First-principles data

At the HSE06 level, Sc4RuCu2Zn (R-3m) shows a calculated band gap of 0.00 eV.

According to r2SCAN, beta-FeB (Pnma) has a net magnetic moment of 1.02 μB/atom. Experiment gives it a saturation moment per atom of 0.56 μB (extrapolated to 0 K).

According to r2SCAN, stannite copper zinc silicon sulfide (No. 121) has a formation energy of -0.69 eV/atom.

At the PET-MAD-S 1.6 (machine-learned potential) level, CuNiO₂ (No. 98) (biaxially strained by +3% in the (100) plane) shows a volume of 10.3 Å³/atom.

At the r²SCAN-L level, chlorine (Cl) (No. 61) (external pressure of 6 GPa) shows a calculated smallest direct gap of 2.103 eV.

According to MACE-MPA-0 (machine-learned potential), Ta7V (Pmmm) has a formation energy of 0.02 eV/atom.

At the PBEsol level, FeRuPt₄Ni₄ (No. 99) shows a lattice constant a of 2.676 Å, a lattice constant c of 17.81 Å, a density of 15.26 g/cm³, a mean distance to the nearest neighbour of 2.572 Å, a shortest distance from Ru to its first shell of neighbours of 2.676 Å and a longest distance from Ru to its first shell of neighbours of 2.689 Å.

According to PBEsol, Y₃Cu₂Pd₂Ga₄ (No. 8) has a volume of 18.0 Å³/atom.

At the PET-OMat-S (machine-learned potential) level, Sr4TaNbO9 (P3c1) shows a shear modulus (Hill average) of 40.68 GPa, a Young's modulus (Hill average) of 106.8 GPa, an elastic constant C11 of 183.0 GPa, an elastic constant C12 of 96.18 GPa, an elastic constant C13 of 46.14 GPa and an elastic constant C33 of 136.0 GPa.

According to PET-OMAD-S (machine-learned potential), NbMoSi (No. 62) has a volume of 15.2 Å³/atom.

At the HSEsol level, scheelite-type calcium molybdate (biaxially strained by +1.6% in the (100) plane) shows a calculated smallest direct gap of 4.971 eV. In the lab, unstrained CaMoO4 (tetragonal scheelite, I41/a) shows a band gap of 3.79 eV (powder, UV-vis diffuse reflectance).

According to GFN1-xTB (tight binding), SnGe₈C₇ (No. 156) has a density of states within about 0.4 eV of the Fermi level of 0.274 states/eV per atom.